- tetragonal SrScGe [I4/mmm], no spin: DFT-r2SCAN volumetric mass density 4.15 g cm⁻³, atomization energy per atom 3.93 eV atom⁻¹, N(E_F) 0.268 per eV per atom
- cubic LiBC4N4 (lithium tetracyanoborate) [P-43m], (100) surface: DFT-r2SCAN surface formation energy 0.3 J/m^2
- tetragonal Mg4VO5 [I4/mmm], start: HSE06: G0W0 from HSE06 HSE06+G0W0 band gap 3.46 eV, spin-conserving E_g^dir (G0W0/HSE06) 4.70 eV, CBM exchange splitting (G0W0, HSE06 starting point) 0.00 eV, VBM spin splitting (G0W0, HSE06 starting point) 0.00 eV
- monoclinic Sr3CuRhO6 [C2/c]: DFT-r2SCAN E_f -2.1 eV atom⁻¹
- TiNb5C4 [C2/m]: DFT-r2SCAN E_f -0.7 eV atom⁻¹
- rhombohedral ZnSn(BO3)2 (10-14) [R-3]: DFT-r2SCAN surface formation energy 1.0 J/m^2
- double perovskite Ba2MgMoO6: DFT-r2SCAN E_f -2.9 eV atom⁻¹
- (CH6N3)(C3H2O5N5)·H2O [P-1]: r²SCAN+rVV10 atomic volume 9 Å³/atom; vs experiment: volume = 9.00 Å³/atom (150 K, diffraction)